Simulation summary

formula  space group  system  method  remark  result  observed
Nb-Cr-Mo compound Nb$_2$CrMo  P4/mmm  -  DFT (r2SCAN)  -  D$_{calc}$ 8.796 g/cc; average nearest-neighbour interatomic distance 2.735 Å; unit-cell parameter a 4.460 Å; c lattice constant 3.167 Å; average nearest-neighbor distance at the 8-coordinate Nb site 2.735 Å  -
InGa7Se7S  P3m1  -  rSCAN  -  calculated electronic band gap 1.33 eV  -
cerium cobalt ruthenium silicide (Ce$_2$CoRuSi$_2$)  P$\bar{4}$m2  -  DFT (r2SCAN)  -  ΔH$_f$ -0.74 eV per atom  -
calcium tin oxide (Ca$_2$SnO$_4$)  Pbam  (010) plane strained biaxially by -1.5%  hybrid DFT (HSE06)  -  average volume per atom 12.9 A^3/atom  unstrained Ca2SnO4 (Pbam): volume 13.02 Å³/atom (diffraction)
Sn4TeS7  P3m1  +3% biaxial strain in the (0001) plane, other dimensions held  HSE06+D3(BJ)  -  calculated electronic band gap 1.62 eV  -
Ta-Pd compound Ta$_3$Pd  Pm$\bar{3}$n  -  WC  -  electronic density of states near the Fermi level (within about 0.2 eV) 1.036 states/eV per atom  -
Au3Ga3Se4Te2  -  sheet  DFT (r2SCAN)  -  ΔH$_f$ -0.27 eV per atom  -
tungsten silicide (WSi$_2$)  Pnma  (001) plane strained biaxially by +0.8%  DFT (r2SCAN)  -  maximum distance from Si to its first-shell neighbors 2.973 Å; ε$_⊥$ (normal to the (001) plane) -0.334 %  -
ordered Hf$_2$Fe$_2$AuRhAl$_{0.5}$In$_{1.5}$  Fmm2  -  hybrid DFT (HSE06)  doubtful  average volume per atom 17.1 A^3/atom  -
Au-Cu-Ag compound AuCu$_2$Ag  P4/mmm  -  hybrid DFT (HSE06)  -  calculated electronic band gap 0.00 eV  -
CsRbSb2O5  P1  -  DFT-PBEsol  doubtful  direction-averaged hole mass m$_h$ (harmonic mean) 4.458 m_0  -
strontium zinc gallium silicide (Sr$_2$Zn$_3$Ga$_4$Si)  P$\bar{4}$m2  -  PBEsol+D3  -  electronic density of states near the Fermi level (within about 0.2 eV) 0.290 states/eV per atom  -
MnBeZn2S4  I-42m  on the lattice of MgBeZn2S4  DFT (r2SCAN)  -  largest atomic spin magnetic moment 4.371 μB; 50th-percentile optical transition energy 6.935 eV  -
Pd-Zn-Bi compound Pd$_5$ZnBi  P4/mmm  (001) plane strained biaxially by +1%  DFT (r2SCAN)  -  unit-cell parameter a 3.986 Å; c lattice constant 7.590 Å; D$_{calc}$ 11.10 g/cc; average nearest-neighbour interatomic distance 2.737 Å; d$_{min}$(Zn–first shell) 2.731 Å; maximum distance from Zn to its first-shell neighbors 2.819 Å  -
Co$_3$AsO$_8$  R$\bar{3}$m  under 20 GPa  PBEsol+DMFT  -  largest long-lived d-shell local moment in the paramagnetic state 0.586 μB; largest equal-time local magnetic moment of any d shell 1.394 μB; QP mass enhancement 2.093  -
iron cobalt platinum nitride (FeCo$_2$PtN)  P4/mmm  (001) plane strained biaxially by -1%  DFT-PBEsol  -  unit-cell parameter a 3.701 Å; c lattice constant 3.848 Å; D$_{calc}$ 12.06 g/cc; average nearest-neighbour interatomic distance 2.019 Å; d$_{min}$(Fe–first shell) 1.924 Å; maximum distance from Fe to its first-shell neighbors 1.924 Å  -
Sc-Cu-Zn compound ScCu$_2$Zn  Fm$\bar{3}$m  -  DFT-PBEsol  -  C$_{44}$ 49.04 GPa; Hill-averaged Poisson ratio 0.364; v$_L$ (polycrystal) 4.769 km/s; shear sound speed (polycrystalline) 2.204 km/s; elastic-constant Debye temperature T$_D$ 305.4 K  -
chromium carbide (Cr$_3$C$_2$)  Cmcm  ε_[010] = +2.4%, uniaxial  DFT (r2SCAN)  -  average volume per atom 8.9 A^3/atom  unstrained Cr3C2 (Pnma): volume 9.02 Å³/atom (diffraction)
Ge6Se5Te  C2/m  at 2 GPa  DFT (r2SCAN)  -  unit-cell parameter a 13.14 Å; unit-cell edge length b 3.986 Å; c lattice constant 11.32 Å; D$_{calc}$ 5.916 g/cc; average nearest-neighbour interatomic distance 2.686 Å; d$_{min}$(Ge–first shell) 2.620 Å  -
chalcopyrite CdGeAs2  I-42d  -2.4% biaxial strain in the (100) plane  hybrid DFT (HSE06)  -  calculated minimum direct energy gap 0.550 eV  unstrained CdGeAs2 (I-42d): band gap 0.57 eV
PbAl2O4  P21/m  -  AM05  doubtful: it includes the strain energy of another functional's geometry  ΔH$_f$ -2.41 eV per atom  -
Ru3PtAl4  R-3m  +1.5% biaxial strain in the (0001) plane  PET-OMat-S (machine-learned potential)  -  average volume per atom 13.9 A^3/atom  -
Zr$_3$Ni$_4$Si$_3$Ge  Imm2  (001) plane strained biaxially by -2%  optB86b-vdW  -  electronic density of states near the Fermi level (within about 0.4 eV) 0.404 states/eV per atom  -
Ti-Ag compound Ti$_2$Ag$_5$  R$\bar{3}$m  under 12 GPa  MS-PBEl  -  electronic density of states near the Fermi level (within about 0.2 eV) 0.528 states/eV per atom  -
PdTeBr  C2/m  -  r²SCAN+rVV10  -  calculated electronic band gap 0.45 eV  -
ordered Si$_{0.5}$Ge$_{0.25}$Sn$_{0.25}$  P2/m  (010) plane strained biaxially by +1%  DFT (r2SCAN)  -  unit-cell parameter a 7.139 Å; unit-cell edge length b 4.053 Å; c lattice constant 7.181 Å; D$_{calc}$ 4.197 g/cc; average nearest-neighbour interatomic distance 2.472 Å; d$_{min}$(Ge–first shell) 2.435 Å  -
Np  P4/nmm  (001) plane strained biaxially by +3.6%  PBEsol+SOC  -  electronic density of states near the Fermi level (within about 0.2 eV) 3.158 states/eV per atom; avg. Fermi velocity v$_F$ 1.318 10⁵ m/s  -
Cd6InSb  I4/mmm  -  DFT-PBEsol  -  D$_{calc}$ 8.197 g/cc; average nearest-neighbour interatomic distance 2.853 Å; unit-cell parameter a 5.649 Å; average nearest-neighbor distance at the 10-coordinate Cd site 3.114 Å  -
hafnium gallium carbide (Hf$_2$GaC)  R3m  -  hybrid DFT (HSE06)  -  electronic density of states near the Fermi level (within about 0.2 eV) 0.188 states/eV per atom; avg. Fermi velocity v$_F$ 7.597 10⁵ m/s; modulus of rigidity (Hill average) 108.0 GPa; E$_{Hill}$ 259.4 GPa; C$_{11}$ 315.9 GPa; C$_{12}$ 71.85 GPa  -
C$_4$F$_6$  R$\bar{3}$m  under 6 GPa  HSE06+D3  -  average volume per atom 10.6 A^3/atom  -
ordered SnSe$_{1.25}$Te$_{0.75}$  P3m1  -  r²SCAN+D3(BJ)  -  electronic density of states near the Fermi level (within about 0.4 eV) 0.446 states/eV per atom  -
C48H20I4  P-1  -  r²SCAN+D3(BJ)  -  ΔH$_f$ 0.01 eV per atom  -